First-principles data

Formula; Symmetry; System; Method; Remark; Heat of formation [eV atom⁻¹]; measured
Ag2MgGeS2Se2; Fmm2; -; LDA; doubtful: it includes the strain energy of another functional's geometry; -0.5; -
trigonal ScGe2SbTe5; P3m1, no. 156; -; optPBE-vdW; -; -0.4; -
orthorhombic BaZn2O3; Immm, no. 71; -; optB88-vdW; -; -2.1; -
hexagonal YCo5; P6/mmm, no. 191; -; PBEsol; -; -0.1; -
monoclinic MnPt2Pd8; C2/m, no. 12; in the ferromagnetic phase; r²SCAN; doubtful; -0.2; -
tetragonal Hf2ZrMoO8; P-42m, no. 111; -; PBEsol; -; -3.1; -
tetragonal HfPdCu; I4mm, no. 107; -; SevenNet-l3i5 (machine-learned potential); -; -0.6; -
YMn2Ga2; I4/mmm; -; HSE06; "not the ground state; doubtful: it includes the strain energy of another functional's geometry"; -0.2; -
orthorhombic Zr3TiV2Ge4; Amm2, no. 38; -; r²SCAN; -; -0.7; -
TlInZn2Bi2; Cm; -; PBEsol; -; 0.1; -
tetragonal YbFe2Ge2; I4/mmm, no. 139; in the ferromagnetic phase; BLYP; doubtful: it includes the strain energy of another functional's geometry; -0.3; -
monoclinic Ca2FeRu3Si2P2; Cm, no. 8; -; PET-OMat-S (machine-learned potential); -; -0.8; -
orthorhombic ZrTi2C; Cmmm, no. 65; -; r²SCAN; -; -0.5; -
cubic BaPtSi; P2_13, no. 198; -; WC; doubtful: it includes the strain energy of another functional's geometry; -1.0; -
rhombohedral tungsten(IV) sulfide; R-3m, no. 166; -; r²SCAN-L; doubtful: it includes the strain energy of another functional's geometry; -0.6; WS2 (P63/mmc): formation enthalpy = -259.4 kJ/mol (thermochemical tables)
triclinic Ga2Al2Te5Se; P1, no. 1; -; PBEsol; -; -0.4; -
monoclinic Ba4Ru2SO7; C2/m, no. 12; -; r²SCAN+rVV10; -; -2.1; -
BaCrS2; P4/nmm; -; PET-OMat-S (machine-learned potential); -; -1.3; -
NiAu2; Cmmm; -; AM05; doubtful: it includes the strain energy of another functional's geometry; 0.1; -
monoclinic TaW2Ti4Mo2; C2/m, no. 12; -; PBEsol; -; -0.1; -
tetragonal Fe2AgSe2; I4/mmm, no. 139; -; PET-OMat-S (machine-learned potential); -; 0.0; -
orthorhombic C2N2O3; Pnma, no. 62; -; rVV10; -; 0.4; -
trigonal BaPb2; P-3m1, no. 164; -; PET-OMAD-S (machine-learned potential); -; -0.5; -
tetragonal W2VO6; P4_2/mnm, no. 136; -; LDA; doubtful: it includes the strain energy of another functional's geometry; -2.4; -
trigonal Lu6O6SeS2; P-31m, no. 162; -; PBEsol; -; -3.2; -
Ni2CuAl4; R3m; -; r²SCAN; -; -0.2; -
monoclinic SnHfSSe3; Pm, no. 6; -; rVV10; -; -0.8; -
tetragonal In2Al3As4Bi; I-4m2, no. 119; -; PBEsol; -; -0.2; -
orthorhombic MgSnCSe; Aem2, no. 39; -; PBEsol; -; 0.2; -
triclinic Zn2CdHg2Se2Te3; P1, no. 1; P1 ordering, 54% unlike pairs; PBEsol; -; -0.3; -
Ta2Al3; I4/mmm; -; HSE06; doubtful: it includes the strain energy of another functional's geometry; -0.2; Ta2Al3 (phase not stated): formation enthalpy = -94.6 kJ/mol (298 K, Knudsen effusion mass spectrometry)
rhombohedral Nb4W2RhCu; R-3m, no. 166; -; HSE06; -; 0.0; -